Q: What does r2SCAN give for SnGe2Si3N8 [Cc] (remark: without LO-TO splitting)?
A: The ω_max(Γ) is 1026 cm⁻¹.

Q: What does PBEsol give for MgTiN2 [P3m1] (remark: doubtful)?
A: The effective mass of electrons is 1.10 mₑ.

Task: estimate the r2SCAN+D3(BJ) result for CSe2 [P42/mnm] (started as P41212).
Answer: total energy with respect to the P42/mnm structure -7.17 meV atom⁻¹

Q: What does PBEsol give for Pb2Mg6Se4Te3S [Fmm2] (-1% equibiaxial strain in (001))?
A: The effective mass of electrons is 0.34 mₑ.

Q: What does optB88-vdW give for AgAuZnSiS4 [I-4] (-1% biaxial strain in the (001) plane)?
A: The computed minimum direct band gap is 1.061 eV.

Q: What does PBEsol give for LaTaO4 [Cmc21] (+3% [100] uniaxial strain)?
A: The cell volume per atom is 13.6 Å³/atom.
Experimentally, unstrained LaTaO4 (Cmc21) has a volume of 13.63 Å³/atom (diffraction).

Q: What does SevenNet-l3i5 (machine-learned potential) give for Mo2Cr3C2 [C2/m] (+2.4% [100] uniaxial strain)?
A: The cell volume per atom is 10.6 Å³/atom.

Task: estimate the PBEsol result for LaZn3O4 [Pm-3n].
Answer: compression modulus 141 GPa

Q: What does PBEsol give for La2FeScSe6 [Fm-3m] (under an applied pressure of 2 GPa)?
A: The computed band gap is 0.00 eV.

Q: What does r2SCAN+rVV10 give for LuLi4 [I4/m]?
A: The formation energy from the elements is 0.13 eV per atom.

Q: What does r2SCAN give for Au7Cu2In2 [Immm]?
A: The DOS near EF (about ±0.4 eV) is 0.297 states/eV per atom.

Q: What does vdW-DF2 give for Sn2Ge3Se5 [Immm] (+3% equibiaxial strain in (001))?
A: The E_strained − E_unstrained is 12.74 meV atom⁻¹ and the mean in-plane normal stress in the tension-positive convention is 2.365 GPa.

Task: estimate the WC result for BeMnS2 [I-42d] (at 1.5 GPa).
Answer: effective mass of electrons 2.49 mₑ

Q: What does PBEsol give for In6S7 [P21/m] (-1.5% equibiaxial strain in (001)) (remark: doubtful: the gap is so narrow that the bands may be inverted)?
A: The direction-averaged hole mass mh (harmonic mean) is 0.415 mₑ.

Task: estimate the r2SCAN result for Na4KI5 [R-3m].
Answer: direction-averaged hole mass mh (harmonic mean) 0.972 mₑ

Task: estimate the r2SCAN+rVV10 result for Ta3VNi2 [Fmm2].
Answer: cell volume per atom 14.7 Å³/atom

Q: What does PBEsol give for PdNi2Si2 [I4/mmm] (at 6 GPa)?
A: The DOS near EF (about ±0.2 eV) is 0.580 states/eV per atom.

Task: estimate the PBEsol result for Fe2RuMn3Ni2 [R3m] (remark: doubtful).
Answer: computed band gap 0.00 eV

Q: What does PBEsol give for HgGeTe [C2/m]?
A: The cell volume per atom is 28.8 Å³/atom.

Task: estimate the HSE06 result for In2B2PSb3 [P-4m2] (remark: doubtful).
Answer: computed minimum direct band gap 0.280 eV

Q: What does rSCAN give for In3GaN4 [I-42m]?
A: The computed minimum direct band gap is 0.278 eV.

Q: What does HSE12s give for C5H4N2S2 [P21/m]?
A: The computed minimum direct band gap is 1.586 eV.

Task: estimate the PBEsol result for TaNb6WC4 [P3m1] (+1% equibiaxial strain in (0001)).
Answer: DOS near EF (about ±0.4 eV) 0.459 states/eV per atom, E_strained − E_unstrained 4.523 meV atom⁻¹ and mean in-plane normal stress in the tension-positive convention 5.016 GPa

Task: estimate the MACE-MPA-0 (machine-learned potential) result for BaZnPb2 [I4/mmm] (+1.5% uniaxial strain along [110], other dimensions held).
Answer: E_strained − E_unstrained 0.976 meV atom⁻¹ and uniaxial stress (tension positive) 0.654 GPa

Q: What does HSE03 give for VMo8 [I4/mmm]?
A: The computed band gap is 0.00 eV.

Task: estimate the PBEsol result for B2 CuSc [Pm-3m].
Answer: ρ_calc 5.438 g/cc, average distance from each atom to its closest neighbor 2.782 Å, unit cell dimension a 3.212 Å and mean Sc-site bond distance (CN = 8) 2.782 Å
In the lab, CuSc (Pm-3m) shows a = 3.257 Å (experimental lattice constant quoted from earlier work).

Task: estimate the r2SCAN+D3(BJ) result for Hf2Sn3S10 [C2/m].
Answer: cell volume per atom 22.9 Å³/atom

Task: estimate the HSE06 result for W4Ag [I4/m].
Answer: compression modulus 269 GPa

Task: estimate the HSE12 result for LiAgC2 [P-6m2] (+3% equibiaxial strain in (0001)).
Answer: effective mass of electrons 0.37 mₑ

Task: estimate the HSE06+D3 result for CClF3 [Cmc21] (at 6 GPa).
Answer: computed minimum direct band gap 8.787 eV

Task: estimate the WC result for Sn3Pb3C4Ge2 [Pmm2].
Answer: DOS near EF (about ±0.4 eV) 0.155 states/eV per atom

Q: What does r2SCAN give for HgCdSTe [R3m] (-2% equibiaxial strain in (0001))?
A: The minimum optical phonon frequency ω_min at the Γ point (imaginary modes negative) is 21.09 cm⁻¹.